Simulation summary

We ran SCAN+rVV10 on Zn3CdSe4 in P-43m and found that its calculated band-gap energy is 1.44 eV. In the lab, Zn3CdSe4 (alloy, F-43m) shows a band gap of 2.46 eV (film, 15 K, photoluminescence).
When Cd4SeTe3 in I-42m is calculated with PET-OMAD-S (machine-learned potential) (remark: without LO-TO splitting), the top zone-centre optical mode is 172 cm^-1.
When Sn2Ge5C in Cmm2 is calculated with PET-OMat-S (machine-learned potential) (remark: without LO-TO splitting), the top zone-centre optical mode is 464 cm^-1.
When Mg3ZnO4 in P3m1 (ε_[0001] = +1%, uniaxial) is calculated with BLYP, the cell volume per atom is 12.7 Å³ per atom.